First-principles data

According to optB88-vdW+U, Hg₃S₂Te [P3m1, No. 156] has a volume of 29.9 Å³ per atom.

According to r2SCAN+D3(BJ)-ATM, Hg3ZnSe2Te2 [Amm2] has a volume of 30.2 Å³ per atom.

At the LDA level, 2H-tin disulfide [P3̄m1, No. 164] shows a volume of 21.6 Å³ per atom.

At the Stillinger-Weber (force field) level, Hg4ZnS5 [I-4m2] shows a volume of 24.0 Å³ per atom.

According to LDA, Ca₂MgAsSb [Cmc2₁, No. 36] has a volume of 26.5 Å³ per atom.

At the GGA-PBEsol level, La₃As₂Sb [P3̄m1, No. 164] shows a volume of 30.1 Å³ per atom.

At the r²SCAN level, A-type yttrium oxide [P3̄m1, No. 164] (+1.6% isotropic strain within the (0001) plane) shows a volume of 13.7 Å³ per atom. Measurements on unstrained Y2O3 (Ia-3) find a volume of 15.07 Å³/atom (298 K, diffraction).

According to HSE, V₃Mo₂ [R3̄m, No. 166] (at 3 GPa) has a volume of 13.7 Å³ per atom.

At the HISS level, TiPd₅P [P4/mmm, No. 123] shows a volume of 14.7 Å³ per atom.

At the optPBE-vdW level, MnIr₅ [P2/m, No. 10] shows a volume of 14.3 Å³ per atom.

According to GGA-PBEsol, Zn₆Se₅S [P31m, No. 157] has a volume of 21.9 Å³ per atom.

According to r2SCAN-L, Sc₂NS [R3̄m, No. 166] has a volume of 14.3 Å³ per atom.

At the r2SCAN+rVV10 level, HfSeTe [C2/m, No. 12] shows a volume of 28.3 Å³ per atom.

According to optB88-vdW, Ti₄AuIn₃ [P4/mmm, No. 123] has a volume of 18.5 Å³ per atom.

At the SevenNet-l3i5 (machine-learned potential) level, Tl₃SO₄F [P4̄3m, No. 215] shows a volume of 20.6 Å³ per atom.

At the r²SCAN level, BaS [P63/mmc] shows a volume of 32.6 Å³ per atom. Experimentally, BaS (Fm-3m) has a volume of 32.58 Å³/atom (diffraction).

According to LAK, WMoVCrC2 [P4mm] has a volume of 11.3 Å³ per atom.

At the GGA-PBEsol level, MoSiGe [P3₂12, No. 153] (at 9 GPa) shows a volume of 13.4 Å³ per atom.

At the r2SCAN-L level, SrAl₂H₂ [P3̄m1, No. 164] shows a volume of 16.6 Å³ per atom. When SrAl2H2 (P-3m1) is measured, the volume is 16.75 Å³/atom (diffraction).

At the HSE level, PdGe [P213] (at 10 GPa) shows a volume of 14.7 Å³ per atom. In experiments on PdGe (Pnma) at ambient pressure, the volume is 15.75 Å³/atom (diffraction).

According to GGA-PBEsol, InGaAlBAs4 [I-4] has a volume of 21.2 Å³ per atom.

At the r²SCAN level, InGa₂N₂As [P3m1, No. 156] shows a volume of 16.3 Å³ per atom.

At the r²SCAN level, Rb₂ThPbSeS₃ [Pm, No. 6] shows a volume of 31.2 Å³ per atom.

At the PET-OMat-S (machine-learned potential) level, LaYGa₂Zn₂ [P3̄m1, No. 164] shows a volume of 21.9 Å³ per atom.

At the rVV10 level, TiMo3S6Te2 [P3m1] (+1.5% biaxial strain in the (0001) plane) shows a volume of 21.2 Å³ per atom.

According to rigid-ion Morse (force field), ordered Sn₀.₅Ge₀.₅O₂ [Cmmm, No. 65] (+1.5% isotropic strain within the (001) plane) has a volume of 10.9 Å³ per atom.

At the r²SCAN level, Sn₃C₃Pb₂ [R3m, No. 160] shows a volume of 22.0 Å³ per atom.

At the GGA-PBEsol level, ordered ZnS₀.₂₅Se₀.₇₅ [I4̄2m, No. 121] shows a volume of 21.5 Å³ per atom.

According to WC, NaO₂F₂ [C2/m, No. 12] has a volume of 12.8 Å³ per atom.

According to GGA-PBEsol, Ba3La4O9 [R3] has a volume of 19.2 Å³ per atom.

According to SevenNet-0 (machine-learned potential), Hg₅SSeTe₃ [Cm, No. 8] has a volume of 33.6 Å³ per atom.

At the r²SCAN level, Ca4SSe3 [P4/mmm] shows a volume of 25.4 Å³ per atom.